How well do first-principles methods describe Ba3Tb2P4S16 (Pbcn)?

### Volume
| source | value | notes |
|---|---|---|
| lab | 24.74 Å³/atom | 293 K, diffraction |
| vdW-DF-cx | 24.21 Å³/atom | calculated |
| rVV10 | 25.23 Å³/atom | calculated |
| PBE+D3 | 24.3 Å³/atom | calculated |
| r2SCAN | 25.42 Å³/atom | calculated |
| vdW-DF3-opt2 | 24.4 Å³/atom | calculated |
| revPBE+D3 | 23.9 Å³/atom | calculated |
| optB86b-vdW | 24.55 Å³/atom | calculated |
| PBE0 | 25.59 Å³/atom | calculated |
| LDA | 23.16 Å³/atom | calculated |
| HSE06 | 25.65 Å³/atom | calculated |
| PBE | 25.95 Å³/atom | calculated |
| LAK | 26.02 Å³/atom | calculated |
| HSEsol | 24.44 Å³/atom | calculated |
| PBEsol | 24.19 Å³/atom | calculated |